Calculated properties

Task: estimate the PET-MAD-S 1.6 (machine-learned potential) result for TaHf3Si3Ge in Pm (remark: without LO-TO splitting).
Answer: highest-frequency Γ mode without LO–TO splitting 434 cm-1

As measured, HfS2 (P-3m1) has a highest zone-centre phonon of 336 cm⁻¹ (single crystal, Raman scattering).
Task: estimate the PBE+D3(BJ) result for CdI2-type HfS2 (remark: without LO-TO splitting).
Answer: highest-frequency Γ mode without LO–TO splitting 333 cm-1

Q: What does rev-vdW-DF2 give for 1T-HfSe2 in P-3m1 (+3% biaxial strain in the (0001) plane, other dimensions held) (remark: without LO-TO splitting)?
A: The highest-frequency Γ mode without LO–TO splitting is 201 cm-1.

Q: What does GFN1-xTB (tight binding) give for SbAl3P3As in Pmm2 (remark: without LO-TO splitting)?
A: The highest-frequency Γ mode without LO–TO splitting is 410 cm-1.

In experiments on unstrained TiO2 (rutile, P42/mnm), the highest zone-centre phonon is 826 cm⁻¹ (single crystal, B2g mode).
Task: estimate the PET-OMAD-S (machine-learned potential) result for titanium oxide (TiO2) in P3221 (+0.8% (0001) biaxial strain) (remark: without LO-TO splitting).
Answer: highest-frequency Γ mode without LO–TO splitting 962 cm-1

Task: estimate the DFT-PBEsol result for cubic CaMoO3 (3 GPa) (remark: without LO-TO splitting).
Answer: highest-frequency Γ mode without LO–TO splitting 735 cm-1

Q: What does PET-MAD-S 1.6 (machine-learned potential) give for MgZn5S3Se3 in P3m1 (remark: without LO-TO splitting)?
A: The highest-frequency Γ mode without LO–TO splitting is 369 cm-1.

Q: What does PET-OMat-S (machine-learned potential) give for cadmium germanide (Cd7Ge) in P4/mmm (remark: without LO-TO splitting)?
A: The highest-frequency Γ mode without LO–TO splitting is 114 cm-1.

Task: estimate the PET-OMat-S (machine-learned potential) result for molybdenum tungsten nitride (Mo2W3N5) in P-6m2 (remark: without LO-TO splitting).
Answer: highest-frequency Γ mode without LO–TO splitting 530 cm-1

Task: estimate the PBE+D3 result for B2AlP2As in P3m1 (under uniaxial strain of +2.4% in the [0001] direction, other dimensions fixed) (remark: without LO-TO splitting).
Answer: highest-frequency Γ mode without LO–TO splitting 720 cm-1

Experiment gives ZnO (P63mc) a highest zone-centre phonon of 552 cm⁻¹ (the silent B1 mode, at 10 K, by inelastic neutron scattering, on a single crystal).
Q: What does DFT-PBE give for wurtzite ZnO in P63mc (remark: without LO-TO splitting)?
A: The highest-frequency Γ mode without LO–TO splitting is 509 cm-1.

Measurements on Ge (4-layer polytype, P63/mmc) at ambient pressure find a highest zone-centre phonon of 299 cm⁻¹ (powder, Raman).
Q: What does optB88-vdW give for lonsdaleite Ge (3 GPa) (remark: without LO-TO splitting)?
A: The highest-frequency Γ mode without LO–TO splitting is 289 cm-1.